{"formula": "ZrCl3", "sg": "Pnna", "xc": "r2SCAN+rVV10", "volume per atom [Å³/atom]": 24.0, "measured": "ZrCl3 (C2/m): volume 40.84 Å³/atom (diffraction)"}
{"formula": "Lu2AgNbO6", "sg": "Pnnm", "xc": "DFT (r2SCAN)", "volume per atom [Å³/atom]": 13.4}